[DFT (r2SCAN)] Ta₅MnN₃ (space group Cm, No. 8): cell volume per atom = 13.1 Å³ per atom
[DFT (r2SCAN)] Pt₂NiSc (space group P4/mmm, No. 123): cell volume per atom = 14.8 Å³ per atom
[DFT (r2SCAN)] TiY₂O₂N₂ (space group R3m, No. 160): cell volume per atom = 13.2 Å³ per atom
[DFT (r2SCAN)] Cr₃La (space group P4/nmm, No. 129): cell volume per atom = 20.3 Å³ per atom
[r2SCAN+rVV10] Ge₂MoS₇ (space group P2, No. 3): cell volume per atom = 22.9 Å³ per atom
[DFT (r2SCAN)] Y₈Si (space group C2/m, No. 12): cell volume per atom = 31.3 Å³ per atom
[DFT (r2SCAN)] In₅Ge₃ (space group P3̄, No. 147): cell volume per atom = 25.6 Å³ per atom
[DFT (r2SCAN)] Sc₄Si₃ (space group C2/c, No. 15): cell volume per atom = 19.1 Å³ per atom
[DFT (r2SCAN)] TiSrC (space group Cmme, No. 67): cell volume per atom = 26.2 Å³ per atom
[DFT (r2SCAN)] HfZrCo4Si2 (space group P-6m2): cell volume per atom = 13.7 Å³ per atom
[r2SCAN+rVV10] MoH₂F₈ (space group P2₁, No. 4): cell volume per atom = 11.4 Å³ per atom
[DFT (r2SCAN)] LaYSc2O6 (space group P42mc): cell volume per atom = 12.9 Å³ per atom
[DFT (r2SCAN)] Sn₂ZnAgTa₂TiGe (space group P4mm, No. 99): cell volume per atom = 18.3 Å³ per atom
[DFT (r2SCAN)] InCu₂ (space group Fd3̄m, No. 227): cell volume per atom = 14.6 Å³ per atom
[DFT (r2SCAN)] Au₂Sr₃O₄ (space group Pnnm, No. 58): cell volume per atom = 18.5 Å³ per atom
[DFT (r2SCAN)] Fe₂CaGe₂ (space group C2/m, No. 12): cell volume per atom = 17.1 Å³ per atom
[r2SCAN+U+rVV10] TiGa₂O₄Se (space group C2/m, No. 12): cell volume per atom = 15.6 Å³ per atom
[r2SCAN+U] TiCa₄O₅ (space group I4̄, No. 82): cell volume per atom = 13.1 Å³ per atom
[r2SCAN+rVV10] herzenbergite (SnS): cell volume per atom = 24.6 Å³ per atom [experiment: volume 24.54 Å³/atom (diffraction)]
[DFT (r2SCAN)] Ba3IrO5 (space group P4/mbm): cell volume per atom = 16.8 Å³ per atom
[DFT (r2SCAN)] Cu₂₅Ni₂Hf₅Li₁₂ (space group Amm2, No. 38): cell volume per atom = 14.7 Å³ per atom
[DFT (r2SCAN)] W₂Cr₂N₃ (space group P3̄m1, No. 164): cell volume per atom = 10.3 Å³ per atom
[r2SCAN+rVV10] Co2NiCu3As3 (space group P63/mmc): cell volume per atom = 12.4 Å³ per atom
[DFT (r2SCAN)] Rh₂CoZr (space group Cmcm, No. 63): cell volume per atom = 14.9 Å³ per atom
[hybrid DFT (HSE06)] Cu2VO5 (space group P-1): cell volume per atom = 11.2 Å³ per atom
[r2SCAN+rVV10] BeSnBi2 (space group P3m1): cell volume per atom = 28.6 Å³ per atom
[r2SCAN+rVV10] CoGa2Se3 (space group C2/m): cell volume per atom = 21.9 Å³ per atom
[DFT (r2SCAN)] RuIrTaSe6 (space group Pmn21): cell volume per atom = 22.6 Å³ per atom
[r2SCAN+U+rVV10] Zn2Sn2O5 (space group Cmcm), no spin: cell volume per atom = 12.8 Å³ per atom
[DFT (r2SCAN)] Be₄BP (space group Pnma, No. 62): cell volume per atom = 9.8 Å³ per atom
[r2SCAN+rVV10] Mo₃NiTe₃ (space group C2/m, No. 12): cell volume per atom = 22.1 Å³ per atom
[DFT (r2SCAN)] Gd₄LiH₃Cl₈ (space group Pm, No. 6): cell volume per atom = 20.8 Å³ per atom